Simulation summary

crystal; symmetry; case; method; computed bandgap [eV]; experiment
InGaSeTe; No. 160; isolated sheet, 1L; HSE06@PBE; 1.08; -
HfGeW2O10; No. 25; -; HSE06@PBE; 1.91; -
CuNi3Sn2; -; (001) film, about 13 Å thick ({001} on the underlying tetragonal axes), with Si for the outermost Sn; DFT (LDA); 0.00; -
barium calcium hafnium oxide Ba2CaHf3O9; No. 38; -; HSE06@PBE; 5.44; -
Be2Cd2HgTe5; R3m; -; DFT (LDA); 0.50; -
Pb2SeTe; No. 166; (11-20) surface, 4.5 Å slab; HSEsol; 1.87; bulk PbSe0.5Te0.5 (alloy, Fm-3m): band gap 0.3 eV (300 K, optical gap)
Cd3ZnS2Se2; No. 8; -; HSE06@PBE; 1.58; -
zinc-blende HgSe; F-43m; (110) surface, 6.6 Å film; DFT-HSE06; 1.45; bulk HgSe (F-43m): band gap 0.0 eV (zero-gap material)
Sb2SSeTe; No. 160; isolated sheet, 2 layers thick; DFT-HSE06; 0.49; -
GeSiN2O; No. 9; (010) surface, 5.6 Å slab; HSE06@PBE; 3.42; -
titanium oxide TiO2; No. 137; -; DFT (LDA); 2.38; TiO2 (anatase, I41/amd): band gap 3.2 eV
PtNiAl3; -; (11-20) film, about 8 Å thick; DFT-r2SCAN; 0.00; -